Simulation summary

Formula  Symmetry  System  Functional  Remark  Result  experiment
trigonal BaOSZn  No. 156  -  hybrid DFT (HSE06)  -  volume 21.5 Å³/atom  BaOSZn (Cmcm): volume 19.47 Å³/atom (240 K, diffraction)
monoclinic In<sub>3</sub>Pt<sub>2</sub>  No. 12  -  rSCAN  -  calculated band gap 0.00 eV  -
Ti4O5  I4/m  Ag substituting for Ti, 1 in 16  AM05  -  density of states within about 0.4 eV of the Fermi level 0.383 states/eV per atom  -
trigonal MoN  No. 159  Pt<sub>Mo</sub> defect (site 1 of 2), 1 out of 24  MACE-MPA-0 (machine-learned potential)  -  substitution energy 3.80 eV  -
(110)-oriented tetragonal Ni<sub>2</sub>VZn surface  No. 123  7.2 Å thin film  hybrid DFT (HSE06)  -  work function 4.44 eV  -
tetragonal Hf<sub>5</sub>Te<sub>4</sub>  No. 87  Sn<sub>Hf</sub> defect (13-fold site), 1 out of 15  DFT (r2SCAN)  -  lattice constant c 3.818 Å; mean distance from the doped site to its 13 nearest neighbours 3.284 Å; change in volume per atom 1.390 %  -
(100)-oriented perovskite CaO<sub>3</sub>Pb surface  -  5.9 Å thin film  hybrid DFT (HSE06)  -  surface energy 0.92 J/m2  -
(11-20)-oriented rhombohedral AsGa<sub>2</sub>P surface  No. 166  9.8 Å thin film  DFT (PBEsol)  -  calculated band gap 0.69 eV  bulk GaP0.5As0.5 (alloy, F-43m): band gap 2.05 eV
tetragonal HfNiRuSi<sub>2</sub>  No. 119  Hf<sub>Ru</sub> (q = 0) defect, 25-site supercell, all Δμ = 0 relative to the elemental phases  hybrid DFT (HSE06)  doubtful: it includes the strain energy of another functional's geometry  formation energy 2.53 eV  -
LaInO3  P63/mmc  (11-20) surface, 7.6 Å film  hybrid DFT (HSE06)  -  calculated band gap 3.62 eV  -
rhombohedral GaIn<sub>3</sub>O<sub>6</sub>  No. 148  -  HISS  -  calculated widest gap near the Fermi level 4.184 eV; calculated gap between filled and empty levels 4.184 eV  -
InAlAs2  Amm2  Sb substituting for As (next to 1 As), 1 in 18  DFT (r2SCAN)  -  density of states within about 0.4 eV of the Fermi level 0.303 states/eV per atom  -
orthorhombic GeI<sub>3</sub>Tl  No. 62  -  hybrid DFT (HSE06)  -  calculated smallest direct gap 2.722 eV  -
BaHf4S8  R-3m  neutral Hf interstitial, 26-atom cell, from the pure elements  r²SCAN+SOC  doubtful: it includes the strain energy of another functional's geometry  formation energy 1.91 eV  -
Sn2TeSe  P4/mmm  -  mBEEF  -  volume 29.4 Å³/atom  -
D019 Fe3Ga  P63/mmc  Li substituting for Ga, 1 in 6  DFT (PBEsol)  -  lattice constant a 5.086 Å; lattice constant c 4.101 Å; mean distance from the doped site to its 12 nearest neighbours 2.541 Å; change in volume per atom -0.520 %  -
(11-20)-oriented rhombohedral C<sub>3</sub>Nb<sub>3</sub>Zr surface  No. 160  4.7 Å thin film  r²SCAN+SOC  doubtful: it includes the strain energy of another functional's geometry  surface energy 2.91 J/m2  -
orthorhombic NbV<sub>2</sub>W<sub>9</sub>  No. 71  -  hybrid DFT (HSE06)  doubtful: the average over energy may be far from the value at the Fermi level itself, and can even change the other way  density of states within about 0.4 eV of the Fermi level 0.348 states/eV per atom  -
(0001)-oriented hexagonal Rh<sub>3</sub>Ta surface  No. 194  6.6 Å thin film  DFT (r2SCAN)  -  density of states within about 0.2 eV of the Fermi level 1.069 states/eV per atom  -
monoclinic Al<sub>4</sub>As<sub>3</sub>In<sub>2</sub>P<sub>3</sub>  No. 8  -  DFT (PBEsol)  -  volume 23.2 Å³/atom  -
(010)-oriented monoclinic S<sub>2</sub>Sr surface  No. 15  6.7 Å thin film  hybrid DFT (HSE06)  -  calculated band gap 2.21 eV  S2Sr (C2/c): band gap 2.47 eV (nanostructure, diffuse reflectance)
hexagonal Hf<sub>5</sub>N<sub>6</sub>Ti  No. 187  vanadium-for-Ti substitution, 1 out of 4  DFT (r2SCAN)  -  density of states within about 0.4 eV of the Fermi level 0.262 states/eV per atom  -
monoclinic AlAs<sub>4</sub>GaSr<sub>3</sub>  No. 5  -  r²SCAN0  -  calculated band gap 2.48 eV  -
rhombohedral GaHf<sub>2</sub>N  No. 160  Ga<sub>Hf</sub> (q = 0) defect (site 1 of 2), 28-site supercell  DFT (PBEsol)  -  density of states within about 0.4 eV of the Fermi level 0.343 states/eV per atom  -
cubic InIrMgZr  No. 216  -  MACE-MPA-0 (machine-learned potential)  -  lowest optical phonon at the zone centre (negative if imaginary) 104.5 cm⁻¹  -
AsMgPSi  -  (010)-oriented film, approximately 8 Å in thickness, {110}-oriented in the parent tetragonal frame, antimony in place of the outermost arsenic  hybrid DFT (HSE06)  -  calculated band gap 1.41 eV  -
(001)-oriented orthorhombic CuPd<sub>2</sub>Zr surface  No. 59  9.7 Å thin film  DFT (PBEsol)  -  work function 3.85 eV  -
rhombohedral Au<sub>2</sub>CuSn  No. 160  Li<sub>Au</sub> defect (10-fold site), 1 out of 16  DFT (PBEsol)  -  substitution energy -0.54 eV  -
orthorhombic Br<sub>4</sub>Fr<sub>5</sub>I  No. 71  -  DFT (PBEsol)  -  bulk modulus 12 GPa  -
TiPd2Zn  I4/mmm  Nb substituting for Ti, 1 in 8  DFT (PBEsol)  doubtful: the average over energy may be far from the value at the Fermi level itself, and can even change the other way  density of states within about 0.4 eV of the Fermi level 0.723 states/eV per atom  -
tetragonal AsSc<sub>4</sub>Se<sub>4</sub>  No. 87  -  BEEF-vdW  -  density of states within about 0.4 eV of the Fermi level 0.372 states/eV per atom  -
Mg4Ga2BiSbN8  Pm  -  PET-OMAD-S+D3(BJ) (machine-learned potential)  -  transverse speed of sound in a polycrystal 3.384 km/s; elastic Debye temperature 478.6 K  -